compound	symmetry	system	observed	theory	remark	result
tetragonal BaMg$_2$LaFe	P4/mmm, #123	+1% equibiaxial strain in (001)	-	r2SCAN meta-GGA	-	lattice constant a 5.447 Å; lattice constant c 4.863 Å; density 4.382 g/cm³; mean distance to the nearest neighbour 2.792 Å; shortest distance from Fe to its first shell of neighbours 2.432 Å; longest distance from Fe to its first shell of neighbours 2.723 Å
tetragonal Sr$_2$HfTiSe$_6$	P4mm, #99	-	-	r2SCAN meta-GGA	-	lattice constant a 5.108 Å; lattice constant c 10.32 Å; density 5.399 g/cm³; mean distance to the nearest neighbour 2.667 Å; shortest distance from Hf to its first shell of neighbours 2.498 Å; longest distance from Hf to its first shell of neighbours 2.775 Å
orthorhombic NbW$_5$Mo$_6$	Immm, #71	-	-	r2SCAN meta-GGA	-	lattice constant a 4.479 Å; lattice constant b 6.339 Å; lattice constant c 13.45 Å; density 13.81 g/cm³; mean distance to the nearest neighbour 2.727 Å
chalcopyrite magnesium silicon nitride	-	-	MgSiN2 (Pna21): density 3.12 g/cm³ (X-ray density, X-ray powder diffraction)	DFT (PBEsol)	-	lattice constant a 4.609 Å; lattice constant c 7.994 Å; density 3.146 g/cm³; mean distance to the nearest neighbour 1.840 Å; shortest distance from Si to its first shell of neighbours 1.754 Å; longest distance from Si to its first shell of neighbours 1.754 Å
Mo3Ru3Ga2	R3m	+2% biaxial strain in the (0001) plane	-	r2SCAN meta-GGA	-	lattice constant a 4.424 Å; lattice constant c 20.89 Å; density 10.28 g/cm³; mean distance to the nearest neighbour 2.583 Å; shortest distance from Mo to its first shell of neighbours 2.540 Å; longest distance from Mo to its first shell of neighbours 2.712 Å
Au8Ag	I4/mmm	-1% uniaxial strain along [110]	-	r2SCAN meta-GGA	doubtful: the k-mesh, or the interpolation on it, may be too coarse	lattice constant a 10.43 Å; lattice constant c 2.912 Å; mean distance to the nearest neighbour 2.838 Å; shortest distance from Au to its first shell of neighbours 2.835 Å; longest distance from Au to its first shell of neighbours 2.912 Å; mean transverse strain 0.284 %
monoclinic TiGeO$_4$	C2/m, #12	-	-	r2SCAN meta-GGA	-	lattice constant a 10.05 Å; lattice constant b 3.772 Å; lattice constant c 7.473 Å; density 4.666 g/cm³; mean distance to the nearest neighbour 1.897 Å; β of the conventional cell 112.1 °
TaSi3C4	Amm2	at 6 GPa	-	r2SCAN meta-GGA	-	lattice constant a 3.120 Å; lattice constant b 6.355 Å; lattice constant c 8.939 Å; density 5.869 g/cm³; mean distance to the nearest neighbour 1.903 Å
2H-gallium monoarsenide	-	+3% equibiaxial strain in (11$\bar{2}$0)	unstrained GaAs (P63mc): a = 3.989, c = 6.564 Å (powder); unstrained GaAs (zincblende, F-43m): density 5.36 g/cm³	HSE06 hybrid DFT	-	lattice constant a 4.079 Å; lattice constant c 6.791 Å; density 5.018 g/cm³; mean distance to the nearest neighbour 2.476 Å; shortest distance from Ga to its first shell of neighbours 2.476 Å; longest distance from Ga to its first shell of neighbours 2.528 Å
V3Ta5	P4/mmm	-	-	r2SCAN meta-GGA	-	lattice constant a 3.187 Å; lattice constant c 12.88 Å; density 13.43 g/cm³; mean distance to the nearest neighbour 2.731 Å; shortest distance from V to its first shell of neighbours 2.722 Å; longest distance from V to its first shell of neighbours 2.751 Å
rhombohedral As$_2$S$_2$Se	R$\bar{3}$m, #166	-0.75% equibiaxial strain in (0001)	-	HSE06+D3	-	lattice constant a 3.608 Å; lattice constant c 27.90 Å; density 4.639 g/cm³; mean distance to the nearest neighbour 2.526 Å; shortest distance from As to its first shell of neighbours 2.470 Å; longest distance from As to its first shell of neighbours 2.750 Å
hexagonal BaTiSe$_3$ (barium titanium selenide)	P6$_3$/mmc, #194	+2% strain applied along the [0001] axis	unstrained BaTiSe3 (2H-BaNiO3 type, P63/mmc): a = 7.054, c = 6.033 Å	r2SCAN meta-GGA	-	lattice constant a 7.062 Å; lattice constant c 6.176 Å; density 5.256 g/cm³; mean distance to the nearest neighbour 2.759 Å; shortest distance from Ba to its first shell of neighbours 3.531 Å; longest distance from Ba to its first shell of neighbours 3.694 Å
rhombohedral Ti$_3$Nb$_4$N$_7$	R$\bar{3}$m, #166	-	-	r2SCAN meta-GGA	-	lattice constant a 3.047 Å; lattice constant c 53.41 Å; density 7.115 g/cm³; mean distance to the nearest neighbour 2.162 Å; shortest distance from Ti to its first shell of neighbours 2.120 Å; longest distance from Ti to its first shell of neighbours 2.138 Å
cubic Sr$_2$MnReO$_6$	Fm$\bar{3}$m, #225	-	-	r2SCAN meta-GGA	doubtful	lattice constant a 7.915 Å; density 6.864 g/cm³; mean distance to the nearest neighbour 2.122 Å
monoclinic Pd$_2$NiSn$_4$	C2/m, #12	-	-	r2SCAN meta-GGA	-	lattice constant a 13.04 Å; lattice constant b 3.709 Å; lattice constant c 6.647 Å; density 8.758 g/cm³; mean distance to the nearest neighbour 2.621 Å; β of the conventional cell 118.3 °
tetragonal ZrAu$_4$	I4/m, #87	+2% equibiaxial strain in (001)	-	r2SCAN meta-GGA	-	lattice constant a 6.761 Å; lattice constant c 3.976 Å; density 16.07 g/cm³; mean distance to the nearest neighbour 2.862 Å; shortest distance from Au to its first shell of neighbours 2.850 Å; longest distance from Au to its first shell of neighbours 3.104 Å